We ran PBE+U on Ba2Sr2V2O9 [P63/m] and found that its average volume per atom is 16.2 Å^3/atom.

We ran rVV10 on trigonal SnGeSbGaS5 [P3m1, No. 156] and found that its average volume per atom is 22.6 Å^3/atom.

When tetragonal ordered Zn0.5Hg0.5S [P-4m2, No. 115] ([100] axis strained uniaxially by -0.75%) is calculated with SevenNet-0 (machine-learned potential), the average volume per atom is 23.4 Å^3/atom.

When monoclinic Mg3Be3Zn2S8 [C2/m, No. 12] is calculated with PBE, the average volume per atom is 17.5 Å^3/atom.

We ran PBE on tetragonal ordered Zr1.5Ti1.5InC [P-4m2, No. 115] and found that its average volume per atom is 17.3 Å^3/atom.

When tetragonal ordered Mg0.25Zn0.75Te [I-42m, No. 121] is calculated with PBEsol, the average volume per atom is 29.3 Å^3/atom.

We ran PET-OMat-S (machine-learned potential) on rhombohedral Ca3Mg3Gd2 [R-3m, No. 166] and found that its average volume per atom is 32.3 Å^3/atom.

When V2O5 [I4/mmm] is calculated with PBE, the average volume per atom is 15.7 Å^3/atom. Experimentally, V2O5 (Pmmn) has a volume of 12.91 Å³/atom (diffraction).

We ran r2SCAN on tetragonal La2BiO2 [I4/mmm, No. 139] and found that its average volume per atom is 23.6 Å^3/atom.

When trigonal Ga3NPAs [P3m1, No. 156] (biaxial ε_∥ = +2.4%, (11-20) plane) is calculated with PET-OMAD-S (machine-learned potential), the average volume per atom is 18.3 Å^3/atom.

We ran PBEsol on orthorhombic Pd3Zn3As2 [Pmm2, No. 25] and found that its average volume per atom is 15.0 Å^3/atom.

We ran optB88-vdW on 3R-GaSe and found that its average volume per atom is 26.0 Å^3/atom. In the lab, GaSe (P63/mmc) shows a volume of 24.24 Å³/atom (diffraction).